First-principles data

According to PBEsol+D3(BJ), anti-CdCl2-type cesium monoxide ((0001) plane strained biaxially by +2.4%) has a V/N of 30.6 A^3/atom. When unstrained Cs2O (R-3m) is measured, the volume is 33.10 Å³/atom (diffraction).

According to rVV10, In3N2As (space group P3m1) has a calculated bandgap energy of 0.00 eV.